Computed values

Crystal, Symmetry, Case, Functional, Result, experimental value
fluorite-type cobalt disilicide, "Fm-3m, #225", uniaxial strain ∥ [111]: -0.5%, DFT (PBEsol), calculated band gap 0.0 eV, -
Au2Pb, Fd-3m, -, DFT (PBE), aggregate compressional wave velocity V_P 2.775 km/s; polycrystalline transverse sound velocity 1.199 km/s; elastic Debye temperature θ_D 143.5 K, "Au2Pb (orthorhombic distorted Laves phase, Pbcn): Debye temperature 139.6 K (single crystal, calorimetric, specific heat)"